Calculated properties

In the lab, unstrained InGaS3 (P61) shows a band gap of 2.73 eV (imaging spectroscopic ellipsometry). Within HSE06+D3(BJ), indium gallium sulfide (InGaS3) (Cmc21) (-1% uniaxial strain along [001]) is found to have a computed minimum direct band gap of 3.044 eV.
When USbTe (P4/nmm) is measured, the volume is 28.15 Å³/atom (diffraction). USbTe (P4/nmm) was studied in DFT (LDA), where its volume equals 25.9 Å³ per atom.
Within HSE12s, the Nb-Ta-Mo compound NbTa5Mo6 (Immm) is found to have a density of states N(E) averaged over approximately EF ± 0.4 eV of 0.676 states/eV per atom.
MgHg3SSe3 (P3m1) was studied in M06-SX, where its computed minimum direct band gap equals 0.779 eV.
CsRb3P2Br10 (Pmm2) was studied in hybrid DFT (HSE06), where its computed minimum direct band gap equals 3.415 eV and its harmonic average of the effective mass of holes over crystal directions equals 1.892 mₑ.
the Fe-Co-Pt-Ni compound Fe3CoPtNi7 (Pmmm) was studied in hybrid DFT (HSE06), where its magnetization M equals 1.50 μB/atom.
In4S3Se2Te (Cm) was studied in HSE06+D3(BJ) (remark: doubtful: it includes the strain energy of another functional's geometry), where its formation energy from the elements equals -0.60 eV/atom.
pyrite-type PbO2 (Pa-3) (+4.5% uniaxial strain along [001], other dimensions held) was studied in TM, where its energy relative to the unstrained structure equals 15.39 meV per atom and its tension-positive uniaxial stress equals 8.491 GPa.